| Formula | Symmetry | Case | Functional | Remark | Result | expt. |
|---|---|---|---|---|---|---|
| tungsten disulfide | P63/mmc | (0001) in-plane biaxial strain of +2.4% | PET-MAD-S 1.6+D3(BJ) (machine-learned potential) | - | atomic volume 18.7 Å^3/atom | unstrained WS2 (P63/mmc): volume 17.68 Å³/atom (diffraction) |
| platinum diselenide | - | ultrathin sheet, uniaxial strain ε_yy = +1.2%, y in-plane and ⊥ shortest lattice vector | DFT-PBEsol | doubtful | effective mass of electrons 0.28 m_e | - |
| Sn2HfZrO6 | P4mm | - | DFT-r2SCAN | - | ρ 7.034 g/cm^3; mean nearest-neighbour distance 2.090 Å; lattice parameter a 5.766 Å; unit-cell parameter c 4.282 Å; avg. NN distance at the Sn site (4 neighbors) 2.436 Å | - |
| nickel | - | - | DFT (LDA) | - | DOS within ~0.2 eV of E_F 1.667 states/eV per atom; average Fermi velocity 2.865 10⁵ m/s; electron spin polarization in an energy window around E_F -79.65 %; largest single-site spin moment (m_max) 0.650 μB | ordered moment 0.6 μB (fcc, for Ni, 0 K, neutron diffraction) |
| GaAlO3 | R3c | - | DFT-PBE | - | atomic volume 9.4 Å^3/atom | - |
| Zr2Mo3C3Sn2 | P3m1 | at 12 GPa | DFT-PBE | - | calculated E_gap 0.00 eV | - |
| ilmenite-type MnNiO3 | R-3 | +4.5% uniaxial strain along [1-100] | PW91 | not the ground state; doubtful | hole conductivity effective mass (directional harmonic mean) 1.764 m_e | - |
| Si5C3Ge2 | I-4m2 | - | PET-MAD-S 1.6 (machine-learned potential) | - | bulk modulus K 143 GPa | - |
| CoTi | Pm-3m | - | WC | doubtful | magnetization M 0.33 μ_B/atom | - |
| ZnVF5 | C2/c | - | DFT-r2SCAN | - | largest single-site spin moment (m_max) 1.870 μB | - |
| SnZr2WTe8 | P3m1 | - | rev-vdW-DF2 | - | atomic volume 29.1 Å^3/atom | - |
| TiFeO4 | C222 | -0.75% uniaxial deformation along [110] | DFT-PBEsol | - | atomic volume 10.8 Å^3/atom | - |
| Hf2Ti3NbN6 | C2/m | (001) in-plane biaxial strain of -1% | PET-MAD-S 1.6 (machine-learned potential) | - | energy relative to the unstrained structure 3.521 meV atom⁻¹; mean biaxial stress (tension positive) -5.489 GPa | - |
| CdHg4SeTe4 | R-3m | - | r2SCAN+D3(BJ) | doubtful | DOS within ~0.2 eV of E_F 0.474 states/eV per atom | - |
| Sc4InN5 | C2/m | +1.6% biaxial strain in the (001) plane, other dimensions held | PET-MAD-S 1.6 (machine-learned potential) | - | energy relative to the unstrained structure 8.245 meV atom⁻¹; mean biaxial stress (tension positive) 6.851 GPa | - |
| 2H-CuGaO2 | P63/mmc | - | DFT-PBE | - | static k value 10.8 | - |
| Ti2AlC MAX phase | - | at p = 12 GPa | DFT (LDA) | - | frequency of the lowest Γ-point optical mode (negative values denote imaginary frequencies) 111.0 cm-1 | - |
| barium disilicide | P4132 | same cell size and shape as SrSi2 | PET-OMat-S (machine-learned potential) | without LO-TO splitting | ω_max(Γ) 391 cm-1 | BaSi2 (orthorhombic, Pnma): highest zone-centre phonon 486 cm⁻¹ (film, Raman microscopy) |
| Ta3NbO10 | Amm2 | +1% uniaxial strain along [100] | DFT-PBE | doubtful | hole conductivity effective mass (directional harmonic mean) 7.881 m_e | - |
| Cs2SnCdI6 | P4/m | (100) in-plane biaxial strain of +0.75% | DFT-PBEsol | doubtful | effective mass of electrons 0.37 m_e | - |
| PbSi2 | P3m1 | same cell size and shape as SnSi2 | DFT-PBEsol | - | DOS within ~0.4 eV of E_F 0.295 states/eV per atom | - |
| ordered Ge0.2Si0.8C | I-4m2 | - | DFT (LDA) | - | calculated minimum direct energy gap 1.507 eV | - |
| Pb2TiTaO6 | P4/mmm | +1% uniaxial strain along [100], other dimensions held | DFT-PBE | doubtful | magnetization M 0.07 μ_B/atom | - |
| Hf3SiO8 | Cmmm | Pmmn configuration | DFT-PBE | - | atomic volume 11.5 Å^3/atom | - |
| GeSb2Te4 | - | sheet | vdW-DF-cx | doubtful | E_vac − E_CBM 4.23 eV | - |
| YAu2P2 | I4/mmm | - | SevenNet-l3i5 (machine-learned potential) | - | frequency of the lowest Γ-point optical mode (negative values denote imaginary frequencies) -56.60 cm-1 | - |
| ordered CoGe0.25Si0.75 | R3 | (0001) in-plane biaxial strain of -2.25% | DFT-PBEsol | - | energy relative to the unstrained structure 14.86 meV atom⁻¹; mean biaxial stress (tension positive) -9.970 GPa | - |
| SnSi3Ge4 | P-4m2 | -1.6% uniaxial strain along [001] | DFT-r2SCAN | - | hole conductivity effective mass (directional harmonic mean) 0.132 m_e; energy relative to the unstrained structure 1.905 meV atom⁻¹; applied uniaxial stress (σ > 0 for tension) -1.639 GPa | - |
| PtSTe | R3m | - | PBE+D3(BJ) | - | formation energy per atom -0.05 eV/atom | - |
| cobalt chloride | P-3m1 | - | DFT-PBEsol | - | magnetization M 1.00 μ_B/atom | - |
| Ti2SSe2Te | P3m1 | (0001) in-plane biaxial strain of -1.5% | DFT (LDA) | - | DOS within ~0.2 eV of E_F 0.579 states/eV per atom | - |
| inverse spinel iron(II,III) oxide | - | at p = 2 GPa | DFT-PBEsol | - | atomic volume 10.0 Å^3/atom | Fe3O4 (Fd-3m) at ambient pressure: volume 10.57 Å³/atom (diffraction) |